Simulation summary

According to HSE06@PBE, a (100) surface slab of Al<sub>2</sub>O<sub>3</sub> (alumina) (about 12 Å thick) has a conduction band minimum below the vacuum level of 2.09 eV.

According to PBEsol+D3, the (1 1 0) 3C-silicon carbide surface (15.5 Å film, hydrogen-capped) has a conduction band minimum below the vacuum level of 3.46 eV.

Measurements on SnO2 (P42/mnm) find an electron affinity of 4.3 eV. At the PBEsol+D3(BJ) level, the (001) surface of rutile SnO2 in P42/mnm (8.0 Å film) shows a conduction band minimum below the vacuum level of 5.86 eV.

According to HSEsol, the (11-20) KNaI<sub>2</sub> surface in R-3m, #166 (9.4 Å film) has a conduction band minimum below the vacuum level of 1.89 eV.

At the r2SCAN level, an isolated sheet of Al<sub>3</sub>GaTe<sub>4</sub> shows a conduction band minimum below the vacuum level of 3.43 eV.

Experimentally, GaN (wurtzite, P63mc) has an electron affinity of 4.2 eV. According to PBEsol, the (1 1 0) cubic gallium nitride surface (7.9 Å film) has a conduction band minimum below the vacuum level of 4.26 eV.

According to r2SCAN, a (1 1 0)-oriented surface of NbN (niobium nitride) in I4<sub>1</sub>md, #109 (7.1 Å film) has a conduction band minimum below the vacuum level of 2.55 eV.

At the PBEsol level, a (0 0 1)-oriented surface of karrooite (magnesium dititanate) (10.0 Å film) shows a conduction band minimum below the vacuum level of 3.86 eV.

At the rev-vdW-DF2 level, the (11-20) surface of ZnSiN2 in R-3m (8.5 Å film) shows a conduction band minimum below the vacuum level of 4.40 eV.

At the r2SCAN+D3(BJ) level, a sheet of bismuthinite (Bi2S3) in Pnma (2 layers) shows a conduction band minimum below the vacuum level of 4.08 eV.

In the lab, InP (zincblende, F-43m) shows an electron affinity of 4.38 eV. According to HSE03, the (10-10) surface of wurtzite InP in P63mc (10.9 Å film) has a conduction band minimum below the vacuum level of 3.93 eV.

According to HSEsol, an isolated sheet of InGa<sub>2</sub>Al<sub>3</sub>Te<sub>6</sub> (remark: doubtful) has a conduction band minimum below the vacuum level of 3.22 eV.

According to HSEsol, a (11-20) surface slab of Sb (antimony) (about 11 Å thick, with As for the outermost Sb) (remark: doubtful: the k-points may have missed a band edge, or a crossing of bands) has a conduction band minimum below the vacuum level of 4.79 eV.

In the lab, the (110) surface of GaP (F-43m) shows an electron affinity of 3.74 eV ((110) face, photoemission ionisation energy less the band gap). According to PBE0@PBE, the (1 1 0) zinc-blende gallium phosphide surface (9.7 Å film) has a conduction band minimum below the vacuum level of 3.78 eV.

According to PBE, the (111) surface of alpha-Sn in Fd-3m (7.5 Å film, hydrogen-capped) has a conduction band minimum below the vacuum level of 4.18 eV.

Measurements on Cs2O (R-3m) find an electron affinity of 0.6 eV. According to PBE, the (11-20) anti-CdCl2-type cesium oxide surface (8.3 Å film) has a conduction band minimum below the vacuum level of 1.35 eV.

As measured, the (100) surface of Ga2O3 (C2/m) has an electron affinity of 4 eV (single crystal, (100) face, photoemission spectroscopy). At the RPBE level, the (1 0 0) monoclinic gallium oxide surface (17.9 Å film) shows a conduction band minimum below the vacuum level of 4.51 eV.

At the WC level, the (1 0 0) SnGeO<sub>4</sub> surface in Cmmm, #65 (9.7 Å film) shows a conduction band minimum below the vacuum level of 7.33 eV.

At the PBE level, an isolated sheet of Bi<sub>2</sub>Sb<sub>2</sub>Se<sub>3</sub>Te<sub>3</sub> (remark: doubtful) shows a conduction band minimum below the vacuum level of 4.50 eV.

According to SCAN, the (11-20) CuPt-ordered InGaAs<sub>2</sub> surface (8.3 Å film) has a conduction band minimum below the vacuum level of 3.88 eV.

Experiment gives GeSe (Pnma) an electron affinity of 4.27 eV (ionisation energy less the band gap). According to LDA, a sheet of α-GeSe in Pnma (3 layers) has a conduction band minimum below the vacuum level of 4.09 eV.

According to r2SCAN, the (0 1 0) Na<sub>3</sub>In<sub>2</sub>CoO<sub>6</sub> surface in C2/m, #12 (14.1 Å film) has a conduction band minimum below the vacuum level of 2.90 eV.

At the PBE level, a (0001)-oriented surface of K<sub>2</sub>O (potassium oxide) in P-3, #147 (18.1 Å film) shows a conduction band minimum below the vacuum level of 1.20 eV.

At the vdW-DF-cx level, the (10-10) MgZnSe<sub>2</sub> surface in P6<sub>3</sub>mc, #186 (7.1 Å film) shows a conduction band minimum below the vacuum level of 4.20 eV.

As measured, RbCl (Fm-3m) has an electron affinity of 0.5 eV (film, photoelectric yield with synchrotron radiation). At the HSE06@PBE level, the (0 0 1) rock-salt rubidium chloride surface (13.4 Å film) shows a conduction band minimum below the vacuum level of 1.01 eV.

At the LDA level, the (0001) β-tin nitride surface (5.2 Å film) (remark: doubtful: the cell's symmetry or starting geometry may have kept it from a lower structure) shows a conduction band minimum below the vacuum level of 5.74 eV.

When CdTe (cubic, F-43m) is measured, the electron affinity is 4.28 eV. At the LDA level, the (11-20) wurtzite cadmium telluride surface in P6<sub>3</sub>mc, #186 (13.8 Å film) shows a conduction band minimum below the vacuum level of 4.33 eV.

According to HSE06, the (110) surface of CdO in F-43m (3.5 Å film) has a conduction band minimum below the vacuum level of 4.32 eV.

At the PBEsol level, the (11-20) CsRbH<sub>2</sub> surface in R-3m, #166 (8.6 Å film) shows a conduction band minimum below the vacuum level of 0.86 eV.

At the PBE+D3 level, a sheet of Mg2Sb2Se3S3 (remark: doubtful) shows a conduction band minimum below the vacuum level of 4.84 eV.

According to PBEsol, a (100) surface slab of ThAgPO (about 8 Å thick (on the ordered crystal's own axes), with Hf for the outermost Th) has a conduction band minimum below the vacuum level of 3.77 eV.

At the r2SCAN level, an isolated sheet of TiSnS<sub>4</sub> in C2/m, #12 (3 layers) shows a conduction band minimum below the vacuum level of 6.46 eV.